Calculated properties

magnesium pyrovanadate (Mg2V2O7) (C2/m), P at the O position (P_{O}) (4-fold site), 1 out of 21
functional: HSE06 hybrid DFT
computed widest gap near the Fermi level: 1.580 eV
computed gap between filled and empty levels: 1.580 eV
net spin moment of the cell: 1 μB
largest spin moment on one atom: 0.404 μB

zircon-type scandium vanadate (I4_1/amd), Pb at the Sc position (Pb_{Sc}), 25% Pb doping
functional: AM05
remark: doubtful
computed widest gap near the Fermi level: 1.079 eV
observed: undoped ScVO4 (I41/amd): optical gap = 3.49 eV (77 K, lowest band of the luminescence excitation spectrum)